Compound	Space group	Case	Functional	Remark	Result	expt.
ordered AlP₀.₅As₀.₅	P4̄m2	lattice parameters set to Ga₂PAs values	PBEsol	without LO-TO splitting	top optical phonon 422 cm⁻¹	-
InBN₂	P4̄m2	+1% [110] uniaxial strain	PET-MAD-S 1.6 (machine-learned potential)	-	lowest optical phonon at the zone centre (negative if imaginary) 242.4 cm⁻¹	-
ZrTi₂Si₂Ge	Cmmm	-	PET-OMat-S (machine-learned potential)	-	energy of formation -0.51 eV per atom	-
copper indium oxide (CuInO₂)	Pna2₁	-	LDA	doubtful: it includes the strain energy of another functional's geometry	energy of formation -1.08 eV per atom	-
ordered GaTe₀.₅Se₀.₅	-	sheet, uniaxial Δa/a0 = +1%, with a the shortest lattice vector	PET-OMat-S (machine-learned potential)	-	energy relative to the unstrained cell 0.612 meV/atom; uniaxial stress, positive in tension 0.578 N/m	-
TiGeCSi	P3m1	-	rev-vdW-DF2	doubtful: it includes the strain energy of another functional's geometry	energy of formation -0.01 eV per atom	-
nickel gallium selenide NiGa₂Se₄	I4̄2m	-	PBE	-	density 5.019 g/cm³; mean distance to the nearest neighbour 2.399 Å; lattice constant a 5.443 Å; lattice constant c 11.48 Å; mean distance from the Ni site to its 4 nearest neighbours 2.376 Å	-
Re3MoO12	Cmmm	-	PET-OMat-S (machine-learned potential)	-	bulk modulus 226 GPa	-
MnP-type NiSi	Pnma	+4.5% shear strain between [010] and [100]	PBE	-	calculated band gap 0.00 eV	unstrained NiSi (Pnma): band gap 0 eV (metallic, no gap)
PbHf₃C₃Sn	P3m1	at 6 gigapascals	PBEsol	-	lattice constant a 3.804 Å; lattice constant c 11.33 Å; density 10.50 g/cm³; mean distance to the nearest neighbour 2.268 Å; mean distance from the Pb site to its 4 nearest neighbours 2.865 Å	-
lead hafnium tin oxide Pb₃Hf₂SnO₉	P3m1	-	PBEsol	-	volume 14.0 Å³ per atom	-
In₂NP	Pmc2₁	+1% [100] uniaxial strain	SevenNet-l3i5+D3(BJ) (machine-learned potential)	-	volume 20.0 Å³ per atom	-
titanium nitride bromide (TiNBr)	Cmmm	at 6 gigapascals	revPBE	-	volume 16.1 Å³ per atom	TiNBr (Pmmn) at ambient pressure: volume 18.26 Å³/atom (diffraction)
intermetallic ZrMnCu₂	P4mm	lattice parameters set to ZrTiCu₂ values	PBE	-	density of states within about 0.4 eV of the Fermi level 0.954 states/eV per atom; spin polarisation near the Fermi level -23.04 %; largest spin moment on one atom 3.599 μB	-
rutile germanium(IV) oxide	P4₂/mnm	at 2.5 gigapascals	HSE06@PBE	-	calculated smallest direct gap 3.557 eV	GeO2 (rutile, P42/mnm) at ambient pressure: band gap 4.68 eV
ordered W₀.₇₅Mo₀.₂₅Ge₀.₂₅Si₁.₇₅	Amm2	-	PBE	-	volume 13.9 Å³ per atom	-
intermetallic MnFeCo₂Ni₄	Pmm2	+2.25% isotropic strain within the (001) plane	PBEsol	doubtful	energy relative to the unstrained cell 7.547 meV/atom	-
ordered Ge₁.₅Si₁.₅N₄	R3	-	PET-OMat-S (machine-learned potential)	-	volume 10.7 Å³ per atom	-
intermetallic PdIn₂Sn₂	I4mm	-	PET-OMAD-S (machine-learned potential)	-	volume 22.6 Å³ per atom	-
GeWO₅	I4mm	-	PBE	-	volume 16.4 Å³ per atom	-
indium gallium oxide InGaO₃	R32	-	PBEsol	-	energy of formation -1.74 eV per atom	-
MoReS₂Se₂	P3m1	-	optB88-vdW	-	density of states within about 0.2 eV of the Fermi level 0.489 states/eV per atom	-
Bi₃Te₂S	P3̄m1	-1.6% isotropic strain within the (0001) plane	PBE+D3(BJ)	-	volume 30.8 Å³ per atom	-
bismuth iron aluminum oxide Bi₂FeAlO₆	Pmm2	-	rev-vdW-DF2	not the ground state	lattice constant a 3.688 Å; lattice constant b 7.364 Å; lattice constant c 4.707 Å; density 7.752 g/cm³; mean distance to the nearest neighbour 1.947 Å	-
zirconium oxide sulfide (ZrOS)	F4̄3m	-	GW (G₀W₀@LDA)	-	calculated band gap 1.92 eV	-
Cs2AuSbI6	P4/mmm	-	r²SCAN	-	energy of formation -0.99 eV per atom	-
strontium iron oxide SrFeO₂	P4/mmm	-	CHGNet 0.3.0 (machine-learned potential)	-	volume 14.4 Å³ per atom	volume 13.84 Å³/atom (diffraction)
intermetallic MnZn	Pm3̄m	-	PBE	doubtful: it includes the strain energy of another functional's geometry	energy of formation 0.06 eV per atom	-
GeSSe	-	sheet	LDA	-	lowest optical phonon at the zone centre (negative if imaginary) 73.38 cm⁻¹	-
tantalum vanadium nitride Ta₂VN₃	P6̄	-	vdW-DF2	-	density of states within about 0.2 eV of the Fermi level 0.226 states/eV per atom	-
bismuth titanium aluminum oxide Bi₂TiAlO₆	Fm3̄m	at 3 gigapascals	PET-OMat-S (machine-learned potential)	-	volume 11.5 Å³ per atom	-
ordered PdSi₀.₂₅Ge₀.₇₅	R3	-	AM05	-	density of states at the Fermi level 0.341 states/eV per atom	-